Task: estimate the DFT-HSE06 result for LaGd2Pb9 (space group P-3m1, trigonal).
Answer: calculated Eg 0.00 eV

Q: What does DFT-PBEsol give for LaCoAl5 (space group P4/mmm, tetragonal) (P = 4.5 GPa)?
A: The calculated Eg is 0.00 eV.

Q: What does DFT-HSE06 give for AlIn3Te4 (space group Pm-3m, cubic)?
A: The calculated Eg is 0.00 eV.

Task: estimate the DFT-HSE06 result for CsRb2PF6 (space group R3, rhombohedral).
Answer: calculated Eg 5.99 eV

Task: estimate the DFT-r2SCAN result for MnBeZn2O4 (space group I-42m) (-2.4% uniaxial strain along [110]).
Answer: calculated Eg 0.70 eV

Q: What does N12-SX give for beta-Si3N4 (space group P63/m)?
A: The calculated Eg is 6.08 eV.
As measured, Si3N4 (amorphous) has a band gap of 5.0 eV (stoichiometric).

Task: estimate the TASK result for YAl2CNO (space group R-3m, rhombohedral).
Answer: calculated Eg 0.84 eV

Q: What does DFT-HSE06 give for Ti3AgN2 (space group P63/mmc)?
A: The calculated Eg is 0.00 eV.

Q: What does HSEsol give for BaAgSi2P3 (space group P2_1/m, monoclinic) (constrained to the BaCuSi2P3 lattice)?
A: The calculated Eg is 1.35 eV.

Q: What does DFT-HSE06 give for InAl3PAs3 (space group Pmm2) (-3% uniaxial strain along [010])?
A: The calculated Eg is 1.68 eV.

Q: What does DFT-HSE06 give for Nb2Au (space group I4/mcm, tetragonal)?
A: The calculated Eg is 0.00 eV.

Q: What does HSE12s+SOC give for MgZnSn2As4 (space group I-4, tetragonal)?
A: The calculated Eg is 0.91 eV.

Task: estimate the HISS result for CuAgIn (space group Cc, monoclinic).
Answer: calculated Eg 0.00 eV

Task: estimate the DFT (LDA) result for Ag3Cu (space group Pmm2, orthorhombic).
Answer: calculated Eg 0.00 eV

Task: estimate the DFT-HSE06 result for WCoGe (space group P6_3mc, hexagonal) (constrained to the NbCoGe lattice).
Answer: calculated Eg 0.00 eV

Task: estimate the N12-SX result for KCsMg2P2 (space group P4mm, tetragonal).
Answer: calculated Eg 2.14 eV

Task: estimate the vdW-DF2 result for Sc2Ni2Sn (space group Immm, orthorhombic).
Answer: calculated Eg 0.00 eV

Q: What does rev-vdW-DF2 give for Sn2PtSe6 (space group P-31m) (+1.5% biaxial strain in the (0001) plane, other dimensions held)?
A: The calculated Eg is 0.34 eV.

Task: estimate the DFT (LDA) result for Ga3NAs2 (space group I-4m2) (+1.5% biaxial strain in the (001) plane).
Answer: calculated Eg 0.00 eV

Task: estimate the r2SCAN+SOC result for Pd5Sn7 (space group I4mm, tetragonal) ([100] axis strained by -4.5%, remaining dimensions unchanged).
Answer: calculated Eg 0.00 eV

Q: What does DSH give for Li3TaO4 (space group C2/m)?
A: The calculated Eg is 5.53 eV.
In experiments on Li3TaO4 (alloy, Fm-3m), the band gap is 4.65 eV.

Q: What does DFT-HSE06 give for CoIrGe2 (space group Pmc21) (remark: doubtful)?
A: The calculated Eg is 0.46 eV.

Q: What does DFT (LDA) give for MgCdGe2P4 (space group I-4)?
A: The calculated Eg is 1.33 eV.

Q: What does DFT-HSE06 give for MgCdSe2 (space group P1)?
A: The calculated Eg is 2.27 eV.

Task: estimate the AM05 result for CuCNS (space group P6_3mc, hexagonal) (strained +5.4% in shear between [0001] and [1-100]).
Answer: calculated Eg 2.04 eV
Experiment gives unstrained CuCNS (P63mc) a band gap of 3.6 eV.

Q: What does DFT (LDA) give for ZrSn2S3Se3 (space group P3m1, trigonal)?
A: The calculated Eg is 0.41 eV.

Q: What does DFT-PBEsol give for Ti4CoSi (space group I422)?
A: The calculated Eg is 0.00 eV.

Q: What does DFT (LDA) give for MgRu2ZnGa2 (space group P-3m1)?
A: The calculated Eg is 0.00 eV.

Q: What does DFT-HSE06 give for Sc2OSeF2 (space group R-3m)?
A: The calculated Eg is 2.61 eV.

Q: What does DFT (LDA) give for Ga2TeS (space group P63mc) (at 1 GPa)?
A: The calculated Eg is 0.41 eV.

Q: What does DD-r2SCANH give for Pb3CdS2Se2 (space group R3m, rhombohedral) (strained +2.4% in shear between [11-20] and [1-100])?
A: The calculated Eg is 1.08 eV.

Task: estimate the DFT-HSE06 result for Hf3Zn2In (space group P4/mmm, tetragonal) (-0.5% axial strain in the [001] direction).
Answer: calculated Eg 0.00 eV